DFT results

MACE-MPA-0 (machine-learned potential) run on FeAl6Ge2 (iron aluminum germanide) [P-62m, no. 189] (remark: without LO-TO splitting) finished: maximum zone-center phonon frequency (no LO-TO splitting) = 299 cm⁻¹
TM run on NaScBi2O6 (sodium scandium bismuth oxide) [R3, no. 146] (remark: doubtful: the cell isn't fully relaxed) finished: V/N = 14.1 Å3/atom
MACE-MPA-0 (machine-learned potential) run on Pb3Cd2Se5 (lead cadmium selenide) [R-3m, no. 166] finished: compression modulus = 49 GPa
GGA-PBEsol run on carbon disulphide [Pnma, no. 62] (remark: doubtful: it includes the strain energy of another functional's geometry) finished: formation enthalpy = 0.37 eV per atom
HISS run on K3MnCl5 (potassium manganese chloride) [I4/mcm, no. 140] finished: compression modulus = 14 GPa
vdW-DF3-opt1 run on Zr2WGe2 (zirconium tungsten germanide) [P4/mbm, no. 127] finished: density of states within about 0.2 eV of the Fermi energy = 0.300 states/eV per atom
r²SCAN run on TiNiCuAl intermetallic [P-3m1, no. 164] finished: ρ_calc = 6.079 g/cm^3, mean NN distance = 2.435 Å, lattice parameter along the a axis = 4.051 Å, c = 7.578 Å, average distance from the Ti site to its 14 nearest neighbors = 2.789 Å
r²SCAN run on Ti2Ir2Zn intermetallic [P4/mbm, no. 127] finished: formation enthalpy = -0.70 eV per atom
GGA-PBEsol run on NaSbTe2 [R3m] finished: V/N = 31.4 Å3/atom
SG4 run on magnesium metatitanate perovskite [Pnma, no. 62] finished: Hill shear modulus = 111.3 GPa, modulus of elasticity (Hill average) = 280.2 GPa, VRH Poisson's ratio = 0.258, vL (polycrystal) = 9.149 km s⁻¹, polycrystalline transverse sound velocity = 5.225 km s⁻¹; vs measured: MgTiO3 (ilmenite structure, R-3): longitudinal speed of sound = 8.38 km/s (polycrystal), transverse speed of sound = 4.49 km/s (polycrystal)
r2SCAN+rVV10 run on MoAu3 intermetallic [R-3m, no. 166] (remark: doubtful) finished: density of states within about 0.2 eV of the Fermi energy = 0.635 states/eV per atom
r2SCAN+D3(BJ) run on Ni3GeS2 [P63/mmc, no. 194] finished: formation enthalpy = -0.24 eV per atom
TM run on Ba2RuCoO6 (barium ruthenium cobalt oxide) [Fm-3m, no. 225] finished: formation enthalpy = -1.91 eV per atom
mBJ run on Sr3Al3Si2SbO14 [P321, no. 150] finished: me* = 0.73 mₑ
GGA-PBEsol run on Co2Pt2Ni3 intermetallic [R-3m, no. 166] finished: wavenumber of the lowest-lying optical phonon at the Brillouin zone centre (negative if imaginary) = 46.66 cm⁻¹
HSE12s run on nickel ditelluride [Cmcm, no. 63] finished: calculated VBM–CBM gap = 0.00 eV; vs measured: NiTe2 (P-3m1): band gap = 0 eV (a metal, no gap)